C15 Rh2La
functional: AM05
ΔE_f: -0.65 eV/atom

samarium aluminate perovskite
functional: r2SCAN
clamped-ion dielectric permittivity ε(∞): 4.09

tetragonal KN3 [I4/mcm]
functional: B3LYP
theoretical minimum direct energy gap: 5.78 eV

alpha-indium(I) chloride
functional: LDA
lattice constant a: 11.819 angstrom
observed: a = 12.368 Å (cubic)

Heusler SnMnNi2 [#225]
functional: PBE
spin contribution to the Ni magnetic moment: 0.24 Bohr magnetons
spin contribution to the Mn magnetic moment: 3.54 Bohr magnetons

2H-tin disulfide [#164]
functional: r2SCANh
bulk modulus B_0: 25 GPa
observed: bulk modulus 27.9 GPa

rhombohedral tetracesium lead hexabromide
functional: BEEF-vdW
ΔE_f: -1.67 eV/atom

magnesium chromite (MgCr2O4) [#63]
functional: AM05
lattice constant a: 2.785 angstrom
cell parameter along the b axis: 9.510 angstrom
unit-cell parameter c: 9.668 angstrom
observed: a = 2.851, b = 9.489, c = 9.679 Å (powder, X-ray diffraction, on the paper's own axes)

double perovskite NbAlCa2O6
functional: PBE0
remark: of the electrons alone, at long wavelengths
refr. index: 1.99
optical birefringence: 0.0126

sodium borohydride (NaBH4) [#137]
functional: revPBE+D3
ΔE_f: -0.34 eV/atom
observed: NaBH4 (Fm-3m): formation enthalpy -191 kJ/mol

zirconium silicon sulfide (ZrSiS) [#129]
functional: rev-vdW-DF2
remark: without LO-TO splitting
highest optical phonon frequency at Γ: 342 cm-1
observed: highest zone-centre phonon 347 cm⁻¹ (tetragonal PbFCl-type, single crystal, 300 K, Raman spectroscopy)

B4C [Cm]
functional: HSE06+D3
remark: of the electrons alone, at long wavelengths
refr. index: 2.55
optical birefringence: 0.0320
observed: B4C (R-3m): refractive index 3.19 (at 18500 nm)

Sb2O5 [C2/c]
functional: PBE+D3
V/N: 11.8 Å³ per atom
observed: volume 11.37 Å³/atom (diffraction)

thallium gallium telluride (TlGaTe2) [#140]
functional: r2SCAN+D4
ΔE_f: -0.45 eV/atom

rock-salt europium telluride [#225]
functional: rev-vdW-DF2
ΔE_f: -1.72 eV/atom
observed: formation enthalpy -389.9 kJ/mol (rock-salt, 298 K)

osmium (Os) [#194]
functional: r2SCANh
bulk modulus B_0: 450 GPa
observed: bulk modulus 418 GPa (hcp)

hcp gadolinium [#194]
functional: r2SCANh
modulus of elasticity in shear (isotropic): 28.2 GPa
isotropic Young's modulus: 68.1 GPa
isotropic transverse contraction ratio: 0.210
elastic tensor component C11: 80.8 GPa
elastic tensor component C12: 25.7 GPa
elastic tensor component C13: 13.4 GPa
observed: shear modulus 21.8 GPa (hexagonal), Young's modulus 56.3 GPa, Poisson's ratio 0.254 (hcp), C11 67.8 GPa (hexagonal, single crystal, 298 K), C12 25 GPa (α, hcp, single crystal, 298 K, adiabatic), C13 21.32 GPa (hexagonal, single crystal, 298 K)

perite BiPbO2Cl
functional: PBE+D3
lattice constant a: 5.658 angstrom
cell parameter along the b axis: 12.348 angstrom
unit-cell parameter c: 5.608 angstrom
observed: a = 5.627, b = 12.425, c = 5.575 Å (diffraction, on the paper's own axes)

half-Heusler ZrCoSb [F-43m]
functional: HSE06, corrected for spin-orbit coupling
ΔE_f: -0.68 eV/atom

Li6Rb5B11O22 [#5], r2SCAN-optimized structure
functional: GLLB-SC
theoretical minimum direct energy gap: 8.86 eV

Pb5S2I6 [#12]
functional: r2SCAN
V/N: 37.5 Å³ per atom
observed: volume 35.26 Å³/atom (diffraction)

MgEu9B20O41S2 [#176]
functional: revPBE
V/N: 10.7 Å³ per atom

FeTi [#221]
functional: HSE06+D3
ΔE_f: -0.14 eV/atom
observed: formation enthalpy -0.233 eV per atom (at 298 K, by solution calorimetry)

Sn2Ga2S5 [#33], r2SCAN-optimized structure
functional: B3LYP
theoretical minimum direct energy gap: 2.89 eV

rock-salt LaS [Fm-3m]
functional: PBE0
elastic tensor component C33: 204 GPa
elastic tensor component C44: 24.6 GPa
elastic tensor component C66: 24.6 GPa

rock-salt HfN [Fm-3m]
functional: vdW-DF2
elastic tensor component C33: 497 GPa
elastic tensor component C44: 96.8 GPa
elastic tensor component C66: 96.8 GPa
observed: C44 150 GPa (rock salt)

Fe2LuO4 [#166]
functional: r2SCANh
Debye characteristic temperature: 440 K

antimony selenoiodide (SbSeI) [#62], r2SCAN+rVV10 optimized structure
functional: HSE06
theoretical electronic band gap: 1.99 eV
observed: band gap 1.7 eV (single crystal, indirect)

ZrSe3 [P21/m]
functional: rVV10
V/N: 24.9 Å³ per atom
observed: volume 23.74 Å³/atom (diffraction)

arsenic triiodide (AsI3) [#148]
functional: optB86b-vdW
remark: it relaxed far from the starting structure
V/N: 36.8 Å³ per atom
observed: volume 40.19 Å³/atom (diffraction)

tetragonal zircon BVO [#141]
functional: BLYP
elastic tensor component C33: 242 GPa
elastic tensor component C44: 33.6 GPa
elastic tensor component C66: 12.1 GPa

L12 Pt3Y
functional: rVV10
lattice constant a: 4.168 angstrom
observed: a = 4.069 Å (diffraction)